First-principles data

Compound; Symmetry; System; Functional; Remark; Result; observed
Ag₂ZnSnS₃; I-42m, tetragonal; -; r2SCAN+rVV10; -; formation energy per atom -0.44 eV atom⁻¹; -
wurtzite MgSe; -; -; r2SCAN+rVV10; -; net magnetic moment μ 0.00 μB/atom; -
Zr₃NbNi₂; Fd-3m, cubic; (111) facet, no spin; r2SCAN; perhaps lowered by a distortion; γ_surf 2.04 J/m2; -
YPSe₃; P-1, triclinic; -; r2SCAN+rVV10; -; formation energy per atom -1.07 eV atom⁻¹; -
Sr₂MnRuO₆; P2/c, monoclinic; -; HSE06; the magnetic order is undecided; net magnetic moment μ 0.10 μB/atom; -
GeRuTeO₇; P2₁/c, monoclinic; -; r2SCAN+rVV10; -; volume 10.3 A^3/atom; -
Sr₃Sc₂Si₃O₁₂; Ia-3d, cubic; -; r2SCAN; -; bulk modulus K 140 GPa; -
B20 FeGe; -; -; PBEsol; -; "shear modulus G 96 GPa; elastic modulus 246 GPa"; -
Sr₂TeO₅; P2₁/c, monoclinic; -; r2SCAN; -; net magnetic moment μ 0.00 μB/atom; -
CdAlGeAs₃; P-4, tetragonal; -; r2SCAN+rVV10; -; "volumetric mass density 5.01 g/cm3; energy relative to the most stable decomposition products 10 meV per atom; E_coh 3.33 eV atom⁻¹"; -
TaMn; Pm-3m; -; PBEsol+DMFT at 600 K with a fixed double counting; -; "magnetic-ion character at the poorer band edge in DMFT, set to 0 if gapless or if a wide band determines the gap 0.00 %; average long-lived magnetic moment of the Mn atoms from DMFT 0.06 μ_B"; -
SrGdMnGaO₆; P2₁, monoclinic; -; r2SCAN+U; -; "volumetric mass density 6.95 g/cm3; energy relative to the most stable decomposition products 20 meV per atom"; -
Fe23O32; P-4m2; -; r2SCAN+U; -; "maximum on-site magnetic moment 4.00 μ_B; saturation magnetic polarisation J_s 0.96 T; E(lowest non-FM order) − E(FM) -124 meV per magnetic atom"; -
Si₂B₁₁P; Cm, monoclinic; -; diffusion Monte Carlo on cohesion (with LDA's fixed nodes); -; cohesive energy E_coh from diffusion quantum Monte Carlo 5.83 eV atom⁻¹; -
CuAlBPN4; I-4; (103) surface; r2SCAN; may be polar; γ_surf 2.04 J/m2; -
Cs₄Sb₂IBrCl₁₀; P4mm, tetragonal; (100) facet; r2SCAN; may be polar; γ_surf 0.13 J/m2; -
Ag₂TeO₂; P-1, triclinic; -; r2SCAN+rVV10; -; formation energy per atom -0.51 eV atom⁻¹; -
SrCaAgF₅; Immm, orthorhombic; -; r2SCAN; -; formation energy per atom -3.45 eV atom⁻¹; -
beta-B₂O₃; Cmc2₁, orthorhombic; -; G0W0 with the Bethe-Salpeter equation (from r2SCAN); -; "lowest zero-momentum exciton energy E_X (G0W0/BSE) 11.39 eV; calculated binding energy of the exciton associated with the optical gap 1.13 eV"; -
AuRuF7; P21; -; r2SCAN+rVV10; -; "maximum on-site magnetic moment 1.53 μ_B; saturation magnetic polarisation J_s 0.00 T; E(lowest non-FM order) − E(FM) -25 meV per magnetic atom"; -
Mg3MoN4; C2/m; -; r2SCAN; -; volume 12.0 A^3/atom; -
La2AlO4; P-1; -; r2SCAN; -; "volumetric mass density 5.35 g/cm3; energy relative to the most stable decomposition products 88 meV per atom; E_coh 6.67 eV atom⁻¹"; -
TlCu₃Ti₂Te₅; Cmcm, orthorhombic; (021) facet; r2SCAN; -; γ_surf 0.14 J/m2; -
Ba₄Ca₃MgSi₄; Pm, monoclinic; -; HSE06; -; calculated band gap 0.59 eV; -
Tl2SiF6; Fm-3m; -; HSE06; -; calculated band gap 6.05 eV; -
spinel Si₃N₄; -; -; r2SCAN; -; "differential Raman cross-section per unit volume of the most intense peak above 50 cm⁻¹ 22.7 10⁻⁹ per cm and steradian; Raman efficiency summed over all non-longitudinal modes above 50 cm⁻¹ 49.6 10⁻⁹ per cm and steradian; fraction of the total integrated Raman intensity in the strongest peak 46 %; highest zone-centre vibrational wavenumber excluding the longitudinal-optical (LO) shift 981 cm^-1"; Si3N4 (P63/m): highest zone-centre phonon = 1047 cm⁻¹ (Raman)
Nb3Mn3ZnSi2; P-62c; (11-23) surface; r2SCAN; -; γ_surf 2.38 J/m2; -
CuMgOF₂; P2/m, monoclinic; -; r2SCAN; -; volume 10.7 A^3/atom; -
Pd7In5; C2/m; -; r2SCAN; -; formation energy per atom -0.56 eV atom⁻¹; -
LiBiO₂(OH)₂; P2₁/c, monoclinic; -; r2SCAN+rVV10; -; volume 9.3 A^3/atom; -
Pd6GeSb2; P-62m; -; r2SCAN; -; "energy released in the reaction with solid sulfur 0.48 eV per S atom; first-step mass gain due to S uptake 13.4 %"; -
FeO; P2₁/c, monoclinic; -; r2SCAN+U; -; formation energy per atom -1.38 eV atom⁻¹; FeO (Fm-3m): formation enthalpy = -272 kJ/mol, or -1.41 eV/atom